Q: What does revPBE give for PbFeO(BO3) (space group #62)?
A: The bulk modulus B_0 is 42 GPa.

Task: estimate the MS2 result for CeRhAs (space group #62).
Answer: bulk modulus B_0 122 GPa
In the lab, it shows a bulk modulus of 70 GPa (250 K, synchrotron powder XRD in a diamond anvil cell to 2.5 GPa).